Task: estimate the Boltzmann equation in PET-MAD, on a structure that the potential relaxed and DFT didn't result for ordered PtSe0.5S0.5 (P-4m2) (temperature: 300).
Answer: direction-averaged lattice thermal conductivity at room temperature from the phonon BTE with a machine-learning interatomic potential 47.01 W/m·K, κL along the highest-κL direction (BTE, MLIP, 300 K) 50.68 W/m·K, lattice thermal conductivity along the least conductive direction at room temperature (BTE, machine-learned potential) 39.68 W/m·K, highest-to-lowest directional ratio of lattice thermal conductivity κl at room temperature obtained by solving the BTE with a machine learning potential (MLP) 1.28, directionally averaged lattice thermal conductivity κL of the isotopically pure crystal at room temperature from the phonon BTE with an ML potential 48.04 W/m·K and MLIP-BTE average phonon linewidth normalized by frequency at room temperature 0.3 %

Task: estimate the DFT (r2SCAN) result for SrCuSeF (P4/nmm).
Answer: volume per atom 18.1 Å³/atom
As measured, it has a volume of 18.25 Å³/atom (diffraction).

Task: estimate the DFT (PBEsol) result for RbAlSi2O6 (C2221).
Answer: net magnetization 0.00 Bohr magnetons per atom

Q: What does r2SCAN+rVV10 give for Gd2SnSe2I4 (P-3m1)?
A: The volume per atom is 36.7 Å³/atom.